## monoclinic barium tin oxide BaSnO3 (C2/c, monoclinic), (001) surface, 11.0 Å film
BLYP results
remark: doubtful: it includes the strain energy of another functional's geometry
surface energy γ: 0.4 J/m²

## anatase (TiO2)
r2SCAN results
mean atomic volume: 11 Å³/atom
experiment: volume = 11.36 Å³/atom (diffraction)

## orthorhombic potassium gold oxide KAuO2 (Cmcm, orthorhombic), (100) surface, 4.3 Å film
HSE06 results
average nearest-neighbor distance: 2.127 Å
slab thickness d between the centres of the outermost atoms: 2.374 Å
shortest nearest-neighbor distance: 1.982 Å

## tetragonal Zr-Pd-Au compound ZrPd2Au (I4/mmm, tetragonal), (100) surface, 8.1 Å film
r²SCAN+SOC results
remark: doubtful: it includes the strain energy of another functional's geometry
surface energy γ: 2.0 J/m²

## CoAu2Zn5, (100) film, about 8 Å thick (on the ordered crystal's own axes), with Ag for the outermost Au
HSE06 results
electronic density of states near the Fermi level (within about 0.2 eV): 0.284 states/eV per atom
electron spin polarization in an energy window around EF: -12.87 %
maximum site-projected spin moment: 1.847 μ_B

## tetragonal Nb-V-Ru compound Nb3VRu4 (P4/mmm, tetragonal), neutral niobium vacancy (14-fold site), 32-atom cell
HSE06 results
electronic density of states near the Fermi level (within about 0.4 eV): 0.534 states/eV per atom

## tetragonal iron aluminum germanide FeAlGe (I4mm, tetragonal), tin-for-germanium substitution, 1 in 9
r2SCAN results
substitution energy E_sub: 1.0 eV

## rhombohedral Ru-Ni compound Ru5Ni2 (R-3m, rhombohedral), (11-20) surface, 4.0 Å film
r2SCAN results
workfunction: 4.3 eV